Computed values

crystal	space group	system	theory	remark	result	experimental value
NbPdGe	I4mm	-	r²SCAN	-	E_f -0.25 eV per atom	-
GdGeO	C2/m	-	r²SCAN	-	incompressibility 103 GPa	-
SrPdGe3	I4mm	-	LDA	-	computed VBM–CBM gap 0.00 eV	band gap 0 eV (BaNiSn3 type, a metal, no gap)
Mo2N (dimolybdenum nitride)	R-3m	-	LDA	-	DOS near E_F (about ±0.2 eV) 0.558 states/eV per atom; avg. Fermi velocity v_F 4.229 10⁵ m/s	-
CuScTe2	R3m	-	PBEsol	-	E_f -0.53 eV per atom	-
Au2Al	P-62m	-	HSE06	doubtful: differences from other cells or methods may come from unequal k-meshes, smearings or other settings	DOS near E_F (about ±0.2 eV) 0.252 states/eV per atom	-
SrSc2S2Se2	Cccm	-	HSE06	-	computed VBM–CBM gap 3.17 eV	-
HfNiSi	I4/mmm	-	PBEsol	doubtful	electron-phonon coupling constant λ 0.377	-
GeO2	C2/m	-	HSE06	-	E_f -1.65 eV per atom	GeO2 (quartz type, P3121): formation enthalpy -131.7 kcal/mol
LaLuCu2O2Te2	P4mm	-	MACE-MPA-0+D3(BJ) (machine-learned potential)	without LO-TO splitting	maximum zone-center phonon frequency (no LO-TO splitting) 430 cm⁻¹	-
MnS	I-4m2	-	B3LYP	-	average volume per atom 22.8 A^3/atom	MnS (F-43m): volume 21.95 Å³/atom (diffraction)
Ca2Ti2SnSiO10	C2	+2.25% biaxial strain in the (010) plane, other dimensions held	PBEsol	without LO-TO splitting	maximum zone-center phonon frequency (no LO-TO splitting) 884 cm⁻¹	-
MgGa2S3Se	P1	-	HSE06	-	computed direct gap E_g,dir 3.574 eV	-
MgBeGeSiAs4	I-4	-	HSE06	-	elastic modulus C13 51.83 GPa; elastic modulus C33 113.5 GPa; elastic modulus C44 52.79 GPa; ν (Hill average) 0.255; speed of sound (longitudinal, polycrystalline) 5.507 km s⁻¹; transverse wave speed c_T in a polycrystalline solid 3.158 km s⁻¹	-
AgCd2InS4	I-42m	pressurized to 6 GPa	evGW0@PBEsol	-	computed VBM–CBM gap 1.71 eV	-
BaPbI	R-3m	+2% axial strain in the [11-20] direction	r2SCAN+D3(BJ)	-	c 36.76 Å; density ρ 5.928 g/cm3; average nearest-neighbor distance 3.314 Å; shortest Ba–X distance (X in the first shell) 3.419 Å; largest Ba–ligand distance in the first coordination shell 3.546 Å; mean transverse strain ε_trans -0.781 %	-
BaPtZnGe2	I-4m2	-	optPBE-vdW	-	average volume per atom 22.3 A^3/atom	-
MgCd3SSe3	R3m	-	PBEsol	without LO-TO splitting	maximum zone-center phonon frequency (no LO-TO splitting) 301 cm⁻¹	-
orthorhombic SiSe2	Ibam	-	HSE12s	-	computed VBM–CBM gap 2.64 eV	SiSe2 (phase not stated): band gap 2.4 eV
Y2MnCo2	Immm	-	HSE06	-	DOS near E_F (about ±0.2 eV) 0.396 states/eV per atom; spin polarization around the Fermi energy 14.01 %; largest local magnetic moment (spin contribution) 4.220 μB	-
Hg2Pb2TeSe3	Fmm2	-	r²SCAN	doubtful	harmonic mean of the directional hole effective masses 0.802 m0	-
AgAl5	P-62m	-	r2SCAN+SOC	-	DOS near E_F (about ±0.2 eV) 0.379 states/eV per atom	-
calcite-type strontium carbonate	R-3c	-	HSE06	-	computed VBM–CBM gap 6.51 eV	-
Ga2Se2Te	I4_1md	-	PBEsol	-	wavenumber of the lowest-lying optical phonon at the Brillouin zone centre (negative if imaginary) 38.30 cm⁻¹	-